YCuOS in R-3m was studied in DFT (r2SCAN), where its ρ equals 5.41 g cm⁻³, its ΔE vs. competing phases equals 21 meV/atom and its cohesion energy equals 5.71 eV per atom.

Rb2O2 in Immm was studied in DFT (r2SCAN), where its ρ equals 3.80 g cm⁻³, its ΔE vs. competing phases equals -99 meV/atom and its cohesion energy equals 2.91 eV per atom. In the lab, Rb2O2 (Immm) shows a density of 3.65 g/cm³ (273 K).

Within DFT (r2SCAN), U2RuC2 in I4/mmm, #139 is found to have a ρ of 13.41 g cm⁻³, a cohesion energy of 6.82 eV per atom and a density of states at the Fermi energy of 0.52 per eV per atom.

YPt3 in P63/mmc, #194 (no spin) was studied in DFT (r2SCAN), where its ρ equals 16.07 g cm⁻³, its cohesion energy equals 6.29 eV per atom and its density of states at the Fermi energy equals 0.877 per eV per atom.

Li3Sr4PdP2 in R3m, #160 was studied in DFT (r2SCAN), where its ρ equals 3.36 g cm⁻³, its ΔE vs. competing phases equals 41 meV/atom, its cohesion energy equals 3.07 eV per atom and its density of states at the Fermi energy equals 0.23 per eV per atom.

Within vdW-DF3-opt2, Ba2RhI2 in R-3m, #166 is found to have a ρ of 5.36 g cm⁻³, a ΔE vs. competing phases of 442 meV/atom and a density of states at the Fermi energy of 0.39 per eV per atom.

Tl2SnCl6 in Fm-3m was studied in r²SCAN+rVV10, where its ρ equals 5.11 g cm⁻³ and its cohesion energy equals 3.09 eV per atom.

Hf2Pt5Au in P-62m, #189 was studied in DFT (r2SCAN), where its ρ equals 19.38 g cm⁻³, its ΔE vs. competing phases equals 40 meV/atom, its cohesion energy equals 6.58 eV per atom and its density of states at the Fermi energy equals 0.21 per eV per atom.

Within DFT (r2SCAN), Mg6TlIn2 in P-62m, #189 is found to have a ρ of 4.73 g cm⁻³, a ΔE vs. competing phases of 3 meV/atom, a cohesion energy of 2.01 eV per atom and a density of states at the Fermi energy of 0.34 per eV per atom.

Within DFT (r2SCAN), Na6ZnS4 in P63mc, #186 is found to have a ρ of 2.34 g cm⁻³, a ΔE vs. competing phases of -19 meV/atom and a cohesion energy of 3.04 eV per atom.

TcRhAlSi in Pmma, #51 was studied in DFT (r2SCAN), where its ρ equals 8.18 g cm⁻³, its ΔE vs. competing phases equals 85 meV/atom, its cohesion energy equals 5.75 eV per atom and its density of states at the Fermi energy equals 0.48 per eV per atom.

beta-SrNH was studied in r²SCAN+rVV10, where its ρ equals 4.11 g cm⁻³ and its cohesion energy equals 3.87 eV per atom.

Li2MgO2 in P-3m1, #164 was studied in BEEF-vdW, where its ρ equals 2.63 g cm⁻³.

Within DFT (r2SCAN), In2O2(CO3) in Cm, #8 is found to have a ρ of 5.93 g cm⁻³, a ΔE vs. competing phases of 125 meV/atom and a cohesion energy of 4.85 eV per atom.

Ta6Nb2Hg3C4 in P-3m1, #164 was studied in DFT (r2SCAN), where its ρ equals 13.72 g cm⁻³, its ΔE vs. competing phases equals 46 meV/atom, its cohesion energy equals 6.65 eV per atom and its density of states at the Fermi energy equals 0.46 per eV per atom.

CaLuPd2 in Fm-3m was studied in DFT (PBE), where its ρ equals 8.44 g cm⁻³, its ΔE vs. competing phases equals 35 meV/atom, its cohesion energy equals 4.15 eV per atom and its density of states at the Fermi energy equals 0.51 per eV per atom.

Within DFT (r2SCAN), Ba2Cu2O3 in C2/m, #12 is found to have a ρ of 5.05 g cm⁻³, a ΔE vs. competing phases of 41 meV/atom and a cohesion energy of 4.75 eV per atom.

Within DFT (r2SCAN), KCo2P2 in I4/mmm, #139 is found to have a ρ of 4.17 g cm⁻³, a ΔE vs. competing phases of -86 meV/atom, a cohesion energy of 3.99 eV per atom and a density of states at the Fermi energy of 0.34 per eV per atom.

Within r²SCAN+rVV10, Pt in Fm-3m (no spin) is found to have a ρ of 21.43 g cm⁻³ and a cohesion energy of 6.12 eV per atom. As measured, Pt (Fm-3m) has a density of 21.45 g/cm³ (pure) and a cohesive energy of 5.87 eV per atom (with the zero-point energy taken out).

Ag11As in C2/m, #12 was studied in DFT (PBEsol), where its ρ equals 10.39 g cm⁻³ and its density of states at the Fermi energy equals 0.30 per eV per atom.

Hf8N9 in R-3m, #166 was studied in DFT (r2SCAN), where its ρ equals 12.71 g cm⁻³, its ΔE vs. competing phases equals 164 meV/atom, its cohesion energy equals 7.27 eV per atom and its density of states at the Fermi energy equals 0.11 per eV per atom.

fergusonite LaNbO4 was studied in DFT (r2SCAN), where its ρ equals 5.85 g cm⁻³, its ΔE vs. competing phases equals -84 meV/atom and its cohesion energy equals 7.05 eV per atom. Experiment gives it a density of 5.906 g/cm³ (monoclinic, powder, X-ray density, XRD unit cell).

RbGeBr3 in Pc was studied in r²SCAN+rVV10, where its ρ equals 3.89 g cm⁻³, its ΔE vs. competing phases equals -4 meV/atom and its cohesion energy equals 3.05 eV per atom.

BaNiPb3 in I4mm, #107 was studied in r²SCAN+rVV10, where its ρ equals 9.84 g cm⁻³, its ΔE vs. competing phases equals 20 meV/atom, its cohesion energy equals 3.67 eV per atom and its density of states at the Fermi energy equals 0.38 per eV per atom.